Calculated properties

crystal; space group; functional; remark; energy of formation [eV/atom]; experiment
Co₃Ag₄Cu; P2/m; MS0; doubtful: it includes the strain energy of another functional's geometry; 0.20; -
naphthalene (C₁₀H₈); -; SevenNet-0+D3(BJ) (machine-learned potential); -; -0.09; formation enthalpy 78.53 kJ/mol, or 0.04522 eV/atom (298.15 K, combustion calorimetry)
GaAlNSb; Pmc2₁; SCAN; doubtful: it includes the strain energy of another functional's geometry; -0.29; -
D022 TaAl₃; -; LAK; -; -0.37; formation enthalpy -95.3 kJ/mol (298 K, Knudsen effusion mass spectrometry)
HfSnPt₃Se₁₀; P3m1; r2SCAN; doubtful: it includes the strain energy of another functional's geometry; -0.66; -
Sc₃Co₄Si₄; Immm; r2SCAN; -; -0.70; -
Ir5CuAl4; P4/mmm; SCAN; doubtful: it includes the strain energy of another functional's geometry; -0.93; -
SnGe₄Se₃Te₂; I4mm; r2SCAN; -; -0.13; -
InSb; C2/m; PBEsol+D3; -; 0.06; InSb (ZnS type, F-43m): formation enthalpy -30.7 kJ/mol (298 K)
UPt₄Cu; F4̄3m; MS1; doubtful: the cells may be in different spin or electronic states, so their differences needn't come from the stated change; -0.46; -
Ti2Al3Pt3; R-3m; HSE06; -; -0.81; -
C₂₂H₁₅Cl₂O₆P; P1; rVV10; -; -0.36; -